| Formula | Symmetry | System | observed | Theory | Remark | Result |
|---|---|---|---|---|---|---|
| orthorhombic RuPtPdNi | Pmmm | - | - | DFT-PBEsol | - | heat of formation 0.14 eV atom⁻¹ |
| orthorhombic KNaCr2F8 | Immm | - | - | DFT-PBEsol | - | ρ 3.057 g/cm3; average nearest-neighbour interatomic distance 1.979 Å; unit-cell edge length a 6.164 Å; lattice constant b 7.303 Å; c-axis lattice parameter 7.677 Å; mean K-site bond distance (CN = 4) 2.431 Å |
| monoclinic Ce3ZrO8 | C2/m | +1.5% biaxial strain in (100), no Poisson relaxation | - | DFT-PBEsol | - | strain energy 7.534 meV/atom; mean in-plane normal stress in the tension-positive convention 6.176 GPa |
| AuAg2Cu2In7 | P2 | - | - | DFT-r2SCAN | - | mean atomic volume 20.5 Å³/atom |
| rhombohedral Sc2YAlO6 | R3 | - | - | DFT-PBE | doubtful: it includes the strain energy of another functional's geometry | heat of formation -3.34 eV atom⁻¹ |
| cubic Sr2MgReO6 | Fm-3m | sheared by +3.6% between the [001] and [110] axes | - | DFT-PBE | - | calculated energy gap 0.00 eV |
| cubic Ba2ZrSnO6 | Fm-3m | P = 5 GPa | - | DFT-PBE | - | mean atomic volume 14.3 Å³/atom |
| NaCl-type hafnium monocarbide | - | - | - | PET-OMAD-S (machine-learned potential) | - | mean atomic volume 12.2 Å³/atom |
| alpha-tungsten disilicide | - | -1.5% (100) biaxial strain | unstrained WSi2 (I4/mmm): volume 13.48 Å³/atom (diffraction) | DFT-PBEsol | - | mean atomic volume 13.1 Å³/atom |
| NiFe2 | I4/mmm | - | - | PET-OMat-S (machine-learned potential) | - | lowest ω_opt(Γ) (< 0 if imaginary) 150.8 cm^-1 |
| rhombohedral InGa5N6 | R3 | -0.8% (11-20) biaxial strain | - | GLLB-SC | - | CBM effective mass 0.16 m_e |
| monoclinic lanthanum tantalate | - | uniaxial [010] strain of +1%, laterally clamped | - | DFT (LDA) | doubtful | CBM effective mass 0.93 m_e |
| silicon | - | - | Knoop hardness 1150 kgf/mm² (cubic, 298 K), longitudinal speed of sound 8490 m/s (typical value), transverse speed of sound 5.3 km/s (cubic), Debye temperature 645 K (compiled low-temperature limit) | SevenNet-0 (machine-learned potential) | - | empirically estimated Vickers hardness 7.718 GPa; longitudinal wave speed cL in a polycrystal 8.522 km s⁻¹; transverse sound velocity vt of the polycrystalline aggregate 4.727 km s⁻¹; elastic Debye temperature θD 573.8 K |
| ScAl3O6 | R3 | - | - | DFT (LDA) | - | heat of formation -3.68 eV atom⁻¹ |
| Sn5Si3 | P1 | -1.6% biaxial strain in the (001) plane | - | DFT-PBEsol | - | mean atomic volume 25.1 Å³/atom |
| orthorhombic BaPbZrNbO6 | Pmmm | - | - | DFT-r2SCAN | - | density of states within about 0.2 eV of the Fermi energy 0.311 states/eV per atom |